Calculated properties

Formula  Space group  Case  Functional  Remark  Result  observed
c-BAs  -  -  r2SCAN-L  -  volume 13.8 Å³/atom  volume = 13.63 Å³/atom (diffraction)
Tl2Te3  Cc  -  r2SCAN meta-GGA  -  cohesive energy 2.40 eV per atom  -
thiospinel CuV2S4  -  -  r2SCAN+D4  -  net magnetic moment 0.43 μB/atom  -
LaIn3  Pm-3m  -  LAK  -  volume 29.2 Å³/atom  -
zinc blende AlSb  -  -  SCAN  -  bulk modulus 56 GPa  bulk modulus = 58 GPa (zincblende)
ZrAu2  I4/mmm  -  revPBE+D3  -  spin moment of Zr 0.00 μB  -
alpha-SrSiO3  C2/c  -  rVV10  -  lattice constant a 12.393 Å; lattice constant b 7.180 Å; lattice constant c 10.994 Å; cell angle β 111.49 degrees  a = 12.305, b = 7.129, c = 10.861 Å (single crystal, single-crystal diffraction, on the paper's own axes)
Ca3Cr2Si3O12  Ia-3d  -  r2SCAN+rVV10  in its own antiferromagnetic order  net magnetic moment 0.00 μB/atom  -
β-LiAl  Fd-3m  -  PBE+D3  -  lattice constant a 6.233 Å  a = 6.37 Å (δ, cubic)
Ti2GaN  P63/mmc  -  optB88-vdW  -  isotropic shear modulus 108 GPa; isotropic Young's modulus 265 GPa; isotropic Poisson's ratio 0.225; elastic constant C11 297 GPa; elastic constant C12 80.6 GPa; elastic constant C13 102 GPa  -
YNiGe3  Cmmm  -  r2SCAN+D3  -  longitudinal speed of sound 5.47 km/s; transverse speed of sound 3.22 km/s; Debye temperature 407 K  Debye temperature = 236 K (from the heat capacity, on a single crystal)
TlCl  Pm-3m  geometry optimized at the r²SCAN+rVV10 level  G0W0@r2SCAN, plus r2SCAN's shift by spin-orbit coupling  -  calculated band gap 3.16 eV  band gap = 3.25 eV (CsCl structure, 4.2 K, indirect, X6+ to R6-)